At the GFN1-xTB (tight binding) level, Al2 As3 Ga2 Sb1 (R3m) shows a volume of 23.9 Å³ per atom.
Experimentally, Ag (Fm-3m) has a volume of 16.87 Å³/atom (diffraction). According to DFT (PBE), Ag (Fm-3m) has a volume of 17.8 Å³ per atom.
At the Stillinger-Weber (force field) level, Cd3SSe2 (P3m1) shows a volume of 26.7 Å³ per atom.
At the DFT (PBEsol) level, Ge1 O10 Zr4 (I4/mmm) (at 8 GPa) shows a volume of 10.2 Å³ per atom.
According to r2SCAN meta-GGA, O5 Sn1 W1 (I4mm) has a volume of 18.5 Å³ per atom.
As measured, ZnSe (F-43m) has a volume of 22.76 Å³/atom (diffraction). At the DFT-LDA level, zinc-blende ZnSe shows a volume of 21.8 Å³ per atom.
According to PET-OMat-S (machine-learned potential), Al3 Sn1 (Cmmm) has a volume of 19.8 Å³ per atom.
At the DFT (PBE) level, Ti1 W1 (Cmmm) (biaxially strained by +0.8% in the (010) plane) shows a volume of 16.3 Å³ per atom.